Simulation summary

Crystal  Symmetry  System  Functional  Remark  Total magnetic moment per atom [μ_B/atom]  lab value
Fe3Pt4Cu  P4/mmm  -  HSE03  -  1.41  -
SrMnIn₃  Pm-3m, No. 221  -  PBE0-1/3  -  0.00  -
UMn₂Ge₂  I4/mmm, No. 139  +3.6% isotropic strain within the (001) plane  DFT-PBEsol  doubtful  1.07  unstrained UMn2Ge2 (I4/mmm): saturation moment per atom = 1.23 μB (single crystal, pulsed-field magnetisation along the easy c axis)
Na₂OsCl₆  R-3, No. 148  -0.5% isotropic strain within the (0001) plane  PBEsol+SOC  -  0.16  -